DFT-r2SCAN run on Hf₂Te₃ (#148), neutral Vac_{Hf} (8-fold site), 30-atom cell finished: density of states within about 0.4 eV of the Fermi energy = 0.407 states/eV per atom
SCAN run on ZrPbO₃ (#167) finished: calculated band-gap energy = 3.1 eV
DFT-PBEsol run on kingstonite (Rh3S4) (C2/m), neutral Rh vacancy (site 2 of 4), 42-atom cell, S-rich finished: formation energy E_f = 1.7 eV
PET-OMAD-S (machine-learned potential) run on BaSe (#221) finished: V/N = 30 Å³ per atom [experiment: BaSe (Fm-3m): volume = 35.94 Å³/atom (diffraction)]
DFT-PBEsol run on AlGa₆Sb₇ (#1), Si_{Ga} (site 5 of 6), 1 in 12 (remark: doubtful) finished: energy of substitution = 1.0 eV
vdW-DF2 run on RuIn3 (Pnma), (100) surface, 10.9 Å film finished: density of states within about 0.2 eV of the Fermi energy = 0.577 states/eV per atom
DFT-PBEsol run on Sn₃Pd₂Y₃ (101̄0) (#189), 19.6 Å film finished: surface formation energy = 1.4 J/m^2
DFT-HSE06 run on TaPt (P4/nmm), Ni substituting for Pt, 1 in 16 finished: density of states within about 0.4 eV of the Fermi energy = 0.351 states/eV per atom
r²SCAN+rVV10 run on Ga₂Mn₂Se₅ (#164) (remark: not the ground state; doubtful) finished: electron spin polarization in an energy window around EF = 67.02 %
EAM (force field) run on ordered TaW₀.₂Mo₀.₈ (#123) finished: V/N = 17 Å³ per atom
DFT-PBEsol run on scheelite-type UGeO₄ finished: V/N = 12 Å³ per atom [experiment: volume = 12.09 Å³/atom (diffraction)]
HISS run on Ga₄Pt₆Sr (#187) finished: density of states within about 0.4 eV of the Fermi energy = 0.281 states/eV per atom